In₂GaSe₂S, 2D sheet, +1.5% uniaxial strain along a shortest lattice vector, other dimensions held / HSE06@PBE / calculated energy band gap 2.27 eV
K2NiF4-type Sr₂MoO₄ / WC / density of electronic states g(E) within roughly 0.2 eV on either side of the Fermi level 0.354 states/eV per atom
Sc₂GeSiO₇ (Cm) / PBE / average distance from the Sc site to its 6 nearest neighbors 2.146 angstrom
ordered Sn₀.₅Si₀.₅C (P3m1), P3m1 order with 12% unlike pairs / PBEsol (remark: doubtful: it includes the strain energy of another functional's geometry) / formation energy 0.56 eV per atom
BaCaCd₄Sb₄ (P2/m) / PBE / isotropic shear modulus μ (Hill approximation) 17.57 GPa / aggregate Young's modulus Y (VRH) 45.53 GPa
hexagonal La2O3 (P-3m1), -3% biaxial strain in the (0001) plane / revPBE (remark: without LO-TO splitting) / highest-frequency Γ mode without LO–TO splitting 422 cm^-1 [measured: unstrained La2O3 (P-3m1): highest zone-centre phonon 408 cm⁻¹ (single crystal, Raman spectroscopy)]
ZnTiNSb (P3m1) / PBE / formation energy -0.17 eV per atom
CoPtNi2Al4 (I4/mmm), -1% biaxial strain in the (001) plane / SevenNet-l3i5 (machine-learned potential) / strain energy 0.517 meV/atom / average in-plane normal stress (+ tensile, − compressive) -0.617 GPa
VMoS2Se2 (P-6m2), +2.4% biaxial strain in the (0001) plane / LDA / density of electronic states g(E) within roughly 0.2 eV on either side of the Fermi level 0.395 states/eV per atom / spin polarization near the Fermi level -14.42 % / largest on-site spin moment 0.585 μB
ordered Al₀.₇₅Ga₀.₂₅P (P4̄3m) / PBEsol / wavenumber of the lowest-lying optical phonon at the Brillouin zone centre (negative if imaginary) 112.8 cm^-1 / average ε_∞ 8.888 / n_avg (long-wavelength limit, mean over directions) 2.981 / birefringence (n_e − n_o) 0.000
forsterite (Mg₂SiO₄), -0.75% uniaxial strain along [100] / r²SCAN / longest Mg–X distance (X = first-shell neighbor) 2.200 angstrom / mean transverse strain ε_trans 0.155 %
MgCdZn₂O₄ (Amm2), +1.5% uniaxial strain along [010] / r²SCAN+D3(BJ) / average volume per atom 13.4 Å³/atom
MoReS₃Se (P3m1) / PBE+D3(BJ) / formation energy -0.63 eV per atom
GaTe, sheet, +1% uniaxial strain in its plane, at right angles to a shortest lattice vector / PBEsol / length of lattice vector a 4.097 angstrom / lattice parameter b 23.58 angstrom / mean NN distance 2.541 angstrom / thickness excluding van der Waals radii 5.390 angstrom / minimum first-shell distance around Ga 2.420 angstrom / longest Ga–X distance (X = first-shell neighbor) 2.682 angstrom
ordered Zr₀.₅Hf₀.₅S₂ (P4̄m2) / PBE0@PBE / calculated energy band gap 2.48 eV
CaBe2Ge2-type SrPt₂As₂, -1.5% biaxial strain in the (001) plane / PBEsol / strain perpendicular to the (001) plane 1.865 %
orthorhombic IrSi / PBE / density of electronic states g(E) within roughly 0.4 eV on either side of the Fermi level 0.378 states/eV per atom
BaSrZr2O6 (Fm-3m) / TPSS (remark: doubtful: it includes the strain energy of another functional's geometry) / formation energy -3.32 eV per atom
α-quartz SiO₂ (P3₂21), +2.4% biaxial strain in the (0001) plane / PBE / calculated E_g (direct) 5.829 eV [measured: unstrained SiO2 (P42/mnm): optical gap 8.75 eV (single crystal, 290 K, optical absorption threshold)]
AlPO₄ (P2₁), +1.5% biaxial strain in the (010) plane / LDA / average volume per atom 13.8 Å³/atom [measured: unstrained AlPO4 (P3121): volume 12.86 Å³/atom (diffraction)]
rock-salt PbTe (Fm-3m) / PBE / calculated energy band gap 0.80 eV [measured: band gap 0.32 eV (298 K)]
TaTiRu₂Co₂ (Imm2), -3% biaxial strain in the (010) plane / PBEsol / calculated energy band gap 0.00 eV
MgCd2ZnS4 (P3m1), +1.6% uniaxial strain along [11-20] / mBJ / CBM effective mass 0.32 m0
CoNiCu₂ (P3m1) / EAM (force field) / isotropic shear modulus μ (Hill approximation) 60.43 GPa / aggregate Young's modulus Y (VRH) 158.8 GPa / C11 244.6 GPa / C12 120.5 GPa / C13 71.76 GPa / C33 263.2 GPa
GeBi2S4, sheet / r²SCAN / calculated energy band gap 0.19 eV
B1 MgO, +2% uniaxial strain along [111] / PBEsol / average volume per atom 9.5 Å³/atom [measured: unstrained MgO (Fm-3m): volume 9.34 Å³/atom (296 K, diffraction)]
H₄NF (P6₃mc), +4.5% shear strain between [1-100] and [0001] / PBE (remark: without LO-TO splitting) / highest-frequency Γ mode without LO–TO splitting 3084 cm^-1 [measured: unstrained H4NF (P63mc): highest zone-centre phonon 2876 cm⁻¹ (powder, Raman spectroscopy)]
Sn3S2Te3Se, sheet / HSE06 (remark: doubtful) / ionization energy 5.91 eV
SrCaAsI (Pmm2) / r²SCAN / reciprocal of the direction-averaged inverse hole effective mass 0.906 m0
InAlSb2 (P3m1), +0.5% biaxial strain in the (0001) plane / RPBE / average volume per atom 34.7 Å³/atom
Zn4Te2SSe (C2), C2 order / PBE+D4 (remark: doubtful: it includes the strain energy of another functional's geometry) / formation energy -0.63 eV per atom
ZrGeSi (C2/c) / PBEsol / ρ_calc 6.279 g cm⁻³ / mean NN distance 2.682 angstrom / length of lattice vector a 5.136 angstrom / lattice parameter b 8.745 angstrom / c 5.199 angstrom / conventional unit cell angle β 119.6 deg